{"formula": "SiC₂N₄", "sg": "Pn-3m", "case": "at 2 GPa", "xc": "r2SCAN", "lowest zone-center optical phonon frequency (negative if imaginary) [cm⁻¹]": -123.3, "orientationally averaged electronic relative permittivity ε_r,∞": 2.479, "static refractive index n(0) averaged over directions": 1.575, "refractive index difference n_e − n_o": 0.000}
{"formula": "Na₂BaPtO₄", "sg": "I-4m2", "xc": "HSE06", "lowest zone-center optical phonon frequency (negative if imaginary) [cm⁻¹]": 19.75}
{"formula": "La₂Ge₂Se", "sg": "R-3m", "xc": "HSE06", "cell volume per atom [Å³ per atom]": 26}
{"formula": "Cs₂AuPbF₆", "sg": "Fm-3m", "xc": "HSE06", "heat of formation [eV/atom]": -2.0}
{"formula": "ordered Mg₀.₂₅Cd₀.₂₅Zn₀.₅Se₀.₅S₀.₅", "sg": "C2", "xc": "PBEsol", "hole eff. mass (directional harmonic avg.) [mₑ]": 0.360, "Hill-averaged shear modulus G_H [GPa]": 22.19, "Young's modulus (Voigt–Reuss–Hill average) [GPa]": 59.47, "highest Γ-point phonon frequency of the simulation cell [cm⁻¹]": 352.5, "mixing energy relative to MgCdZn₂Se₄ and MgCdZn₂S₄ in the I-42m structure [meV atom⁻¹]": 3.867, "Poisson's ratio ν_H in the Hill approximation": 0.340}
{"formula": "MoRu", "sg": "Pmma", "xc": "N12", "cell volume per atom [Å³ per atom]": 14}
{"formula": "AlHfBi", "sg": "P4/nmm", "xc": "HSE06", "computed band gap [eV]": 0.0}
{"formula": "FeCu₃Si₆N₆", "sg": "P-31m", "xc": "r²SCAN-L", "computed band gap [eV]": 0.0}
{"formula": "ordered Sc₀.₅Al₀.₅N", "sg": "Pmc2₁", "case": "+1.5% uniaxial strain along [010]", "xc": "PBEsol", "lattice parameter along the a axis [angstrom]": 3.401, "ρ [g/cm3]": 3.564, "mean NN distance [angstrom]": 1.945, "smallest first-neighbour distance of aluminum [angstrom]": 1.880}
{"formula": "Nb", "sg": "Fddd", "case": "+0.75% biaxial strain in the (010) plane", "measured": "unstrained Nb (Im-3m): volume = 18.07 Å³/atom (diffraction)", "xc": "PET-OMAD-S (machine-learned potential)", "cell volume per atom [Å³ per atom]": 18}
{"formula": "Nb₃HfCN₃", "sg": "P4mm", "xc": "PBEsol", "lowest zone-center optical phonon frequency (negative if imaginary) [cm⁻¹]": 95.59}
{"formula": "In₇Sn₂", "sg": "P-31m", "case": "+1.6% biaxial strain in the (11-20) plane, other dimensions held", "xc": "PET-OMat-S (machine-learned potential)", "strain energy per atom [meV atom⁻¹]": 3.354, "⟨σ_∥⟩ (tension positive) [GPa]": 1.149}
{"formula": "YRuIrSi2", "sg": "I-4m2", "xc": "PET-OMat-S (machine-learned potential)", "cell volume per atom [Å³ per atom]": 17}
{"formula": "RbIrS₂", "sg": "R-3m", "case": "on the lattice of KIrS2", "xc": "r²SCAN+D3(BJ)-ATM", "ε(0)": 9}
{"formula": "MgSiO₃ post-perovskite", "sg": "Cmcm", "case": "-2% uniaxial strain along [010]", "measured": "unstrained MgSiO3 (Pbca): volume = 10.40 Å³/atom (diffraction)", "xc": "PBEsol", "cell volume per atom [Å³ per atom]": 8}
{"formula": "Sr4PbO5", "sg": "I4", "xc": "PBEsol", "elastic stiffness coefficient c33 [GPa]": 156.6, "elastic stiffness coefficient c44 [GPa]": 46.33, "Poisson's ratio ν_H in the Hill approximation": 0.259, "longitudinal wave speed c_L in a polycrystal [km s⁻¹]": 5.042, "transverse sound velocity v_t of the polycrystalline aggregate [km s⁻¹]": 2.876, "θ_D^el [K]": 370.5}
{"formula": "VFeF6", "sg": "R-3", "case": "+1% biaxial strain in the (0001) plane", "xc": "HSE06", "cell volume per atom [Å³ per atom]": 14}
{"formula": "orthorhombic perovskite KNbO₃", "case": "+1.6% biaxial strain in the (010) plane, other dimensions held", "xc": "DD-r²SCANH", "computed band gap [eV]": 4.2}
{"formula": "CdHgTe2", "sg": "R3m", "xc": "HSE06", "computed lowest direct bandgap [eV]": 0.519}
{"formula": "SrPtSb-type BaPtAs", "xc": "HSE06", "cell volume per atom [Å³ per atom]": 26}
{"formula": "Hf₂V₃Co", "sg": "R-3m", "case": "+1% uniaxial strain along [11-20]", "xc": "HSE06", "electronic DOS in a window of about ±0.2 eV centered on the Fermi energy [states/eV per atom]": 0.294, "strain energy per atom [meV atom⁻¹]": 0.758, "uniaxial normal stress (compression negative) [GPa]": 1.664}
{"formula": "NiSi", "sg": "Immm", "measured": "NiSi (Pnma): band gap = 0 eV (metallic, no gap)", "xc": "HSE06", "remark": "doubtful: it relaxed to a cell whose proportions differ from the given one's by over 8%", "computed band gap [eV]": 0.0}
{"formula": "BiAlO₂S", "sg": "P4mm", "xc": "BEEF-vdW", "cell volume per atom [Å³ per atom]": 16}
{"formula": "MgCdGe₂Bi₃As", "sg": "P1", "xc": "PBEsol", "ρ [g/cm3]": 6.522, "mean NN distance [angstrom]": 2.606, "lattice parameter along the a axis [angstrom]": 6.282, "length of lattice vector b [angstrom]": 6.547, "c-axis lattice parameter [angstrom]": 7.503, "mean As–neighbor distance (4 nearest neighbors) [angstrom]": 2.539}